DFT-r2SCAN gives Ba2IF3 in P4/nmm a magnetization M of 0.00 Bohr magnetons per atom.

r²SCAN+U with 0 eV on W gives tetragonal WO3 in P4/ncc (element: O, u: W 0) a formation energy of a surface O vacancy of 4.43 eV.

DFT-r2SCAN predicts that Ti4C3Se in R-3m has a theoretical density of 5.37 g/cm³, an energy relative to competing phases of 61 meV per atom, an E_coh of 6.55 eV per atom and a Fermi-level density of states of 0.33 per eV per atom.

DFT-HSE06 gives HgCdAs4 in Pc a theoretical electronic band gap of 1.27 eV.

DFT-r2SCAN gives Zn3V2O8 in P-1 a theoretical density of 4.43 g/cm³, an energy relative to competing phases of 24 meV per atom and an E_coh of 4.93 eV per atom. When Zn3V2O8 (Cmce) is measured, the density is 5000 kg/m³.

DFT-r2SCAN gives CuMg16Hg16S32 in P2 (no spin) a theoretical density of 4.94 g/cm³, an E_coh of 2.93 eV per atom and a Fermi-level density of states of 0.046 per eV per atom.

DFT-r2SCAN gives a (1 1 0)-oriented surface of Tb3Pd3Ga8 in Cmcm a work function of 4.00 eV.

DFT-r2SCAN predicts that Sm2YAu3Sb4 in R-3m has a bulk modulus B_0 of 73 GPa.

DFT-HSE06 predicts that GaSiTe in P-3m1 has a theoretical direct band gap of 1.69 eV and a theoretical E_g^SOC of 1.19 eV.

r²SCAN+rVV10 predicts that MnPt3Se7 in P-3 has a theoretical density of 8.42 g/cm³, an energy relative to competing phases of 52 meV per atom and an E_coh of 4.18 eV per atom.

DFT-r2SCAN gives Sc3Ni7B2 in Cmmm a volume per atom of 12.0 Å³ per atom.

DFT-r2SCAN gives Tl2Sc6Sb3Te6 in P63/mcm a G of 18 GPa and an elastic modulus (E) of 46 GPa.

evGW0 from r²SCAN gives Mg2SeS in P-6m2 a minimum direct band gap (evGW0) of 4.64 eV.

DFT-r2SCAN predicts that Cr2GeB2 in P-4m2 has a magnetization M of 0.00 Bohr magnetons per atom.

DFT-r2SCAN predicts that a (1 0 1)-oriented surface of AuReN2 in P42/mmc has a γ_surf of 0.40 J/m^2.

DFT-r2SCAN gives GdZr6ReO16 in I422 a theoretical electronic band gap of 1.05 eV.

DFT-r2SCAN predicts that MnCoPd2 in Fm-3m has a volume per atom of 14.3 Å³ per atom.

DFT-r2SCAN predicts that Ir2Ga2Sn in Pcca has a theoretical density of 12.88 g/cm³, an energy relative to competing phases of 27 meV per atom, an E_coh of 5.01 eV per atom and a Fermi-level density of states of 0.16 per eV per atom.

r²SCAN+rVV10 predicts that a (1 0 1)-oriented surface of NdAgCl4 in I41/a (remark: perhaps lowered by a distortion) has a γ_surf of 0.35 J/m^2.

DFT-r2SCAN gives orthorhombic TiNiSi in Pnma a volume per atom of 12.9 Å³ per atom. As measured, it has a volume of 13.19 Å³/atom (diffraction).

DFT-r2SCAN predicts that a (2 0 1)-oriented surface of Hf5Pt2In4 in Pnma has a γ_surf of 1.62 J/m^2.

DFT-r2SCAN predicts that a (1 1 1)-oriented surface of Mg14Rh6IrCu21 in P-1 (remark: on the IrCu20 side of (111), next to Ir) has a r2SCAN CH4* dissociation barrier of 0.44 eV, a r2SCAN activation energy for CH4 dissociation from the gas phase of 0.32 eV and a r2SCAN TS energy for CH4 dissociation relative to the gas-phase molecule and clean surface of 0.32 eV.

DFT-r2SCAN predicts that NbCoGe in Pnma (no spin) has a theoretical density of 8.92 g/cm³, an E_coh of 5.43 eV per atom and a Fermi-level density of states of 0.27 per eV per atom.

DFT-HSE06 predicts that KYCdSeS2 in R3m has a theoretical direct band gap of 2.89 eV and a theoretical E_g^SOC of 2.68 eV.

DFT-r2SCAN gives Si2As2H7 in P-1 an enthalpy of formation of 0.03 eV per atom.

DFT-r2SCAN predicts that a (1 1 0)-oriented surface of Pb15ZnS32 in C2 has a γ_surf of 0.28 J/m^2.

DFT-r2SCAN predicts that a (1 1 0)-oriented surface of Cr2VBO6 in Pna21 has a γ_surf of 1.74 J/m^2.

DFT-r2SCAN gives Ba3HgNb2O9 in P-3m1 a volume per atom of 14.9 Å³ per atom.

the RPA on the rivals' mixture (on r²SCAN's orbitals) predicts that Ba3ZnO4 in Cmm2 has a RPA energy relative to competing phases of 103 meV per atom.

r²SCAN+rVV10 gives Cs2C12Te3 in P2/m a theoretical density of 3.64 g/cm³, an E_coh of 6.20 eV per atom and a Fermi-level density of states of 0.112 per eV per atom.

DFT-r2SCAN gives Yb2Ta4C5 in P-3m1 a theoretical density of 12.82 g/cm³, an energy relative to competing phases of 39 meV per atom, an E_coh of 7.29 eV per atom and a Fermi-level density of states of 0.59 per eV per atom.

r²SCAN+rVV10 gives the (120) surface of Cd3Al2Si3P8 in Pc (remark: may be polar) a γ_surf of 0.90 J/m^2.